DFT results

formula	space group	case	method	result	observed
TiGe3	I4/mmm	fixed TiGa3 cell	PBEsol	lowest optical phonon at the zone centre (negative if imaginary) 68.38 cm⁻¹	-
Pt2In3	P-3m1	-	PBEsol	volume 20 Å³/atom	-
Sc2InN3	I4/mmm	-	PBEsol	elastic constant C33 337.1 GPa; elastic constant C44 138.1 GPa; Poisson's ratio (Hill average) 0.229; longitudinal speed of sound in a polycrystal 8.006 km/s; transverse speed of sound in a polycrystal 4.748 km/s; elastic Debye temperature 691.0 K	-
ordered Cd0.5Zn0.5Se	R3m	-	LDA	volume 24 Å³/atom	-
tetragonal ZrO2	-	pressurized to 5 GPa	PBEsol	volume 11 Å³/atom	ZrO2 (P42/nmc) at ambient pressure: volume 11.13 Å³/atom (diffraction)
fcc Hf	-	-	PET-OMAD-S (machine-learned potential)	elastic Debye temperature 178.2 K	Hf (P63/mmc): Debye temperature 252 K (compiled low-temperature limit)
calcite-type ScBO3	R-3c	at 3 GPa	r²SCAN	mean electron mass 1.44 m_e	-
zincblende GaP	-	(001)-plane biaxial strain: +0.5%	PET-OMAD-S+D3(BJ) (machine-learned potential)	energy relative to the unstrained cell 0.331 meV/atom; mean in-plane stress, positive in tension 0.570 GPa	-